DFT results

AuScF$_{4}$ [R-3m, rhombohedral] by revPBE -> formation energy -2.5 eV atom⁻¹
WMoS$_{2}$Se$_{2}$ [P3m1, trigonal], ε_[11-20] = +1%, uniaxial by PET-OMat-S+D3(BJ) (machine-learned potential) -> strain energy per atom 1.072 meV/atom, uniaxial stress (tension positive) 1.815 GPa
Sr$_{2}$TiSnO$_{6}$ [Pmm2, orthorhombic], at the lattice parameters of Ba$_{2}$TiSnO$_{6}$ by r2SCAN -> computed energy gap 2.7 eV
B5N2P3 [Imm2], +2% biaxial strain in the (010) plane by PET-OMAD-S (machine-learned potential) -> cell volume per atom 9 A^3/atom
In$_{2}$GaAlN$_{4}$ [I-4, tetragonal] by LAK -> computed energy gap 1.6 eV
rubidium graphite [Fddd, orthorhombic], ε_[010] = -2.25%, uniaxial by r2SCAN -> cell volume per atom 13 A^3/atom
Pb$_{3}$Zr$_{2}$TiO$_{9}$ [Cm, monoclinic] by CHGNet 0.3.0+D3(BJ) (machine-learned potential) -> cell volume per atom 14 A^3/atom
Hf$_{3}$W$_{3}$Ti$_{2}$C$_{4}$ [P3m1, trigonal] by SevenNet-l3i5 (machine-learned potential) -> wavenumber of the lowest-lying optical phonon at the Brillouin zone centre (negative if imaginary) -54.00 cm-1
Sc$_{2}$YAl$_{3}$O$_{9}$ [Cmmm, orthorhombic] by PBE -> effective mass of electrons 0.74 m₀
tungsten trioxide [P4/nmm, tetragonal] by r2SCAN+rVV10 -> cell volume per atom 14 A^3/atom [measured: volume = 13.83 Å³/atom (diffraction)]
GaAlSb2 [R3m] by LDA -> computed lowest direct bandgap 0.387 eV
molybdenum disulfide, isolated sheet by PET-OMat-S (machine-learned potential) -> wavenumber of the lowest-lying optical phonon at the Brillouin zone centre (negative if imaginary) 274.6 cm-1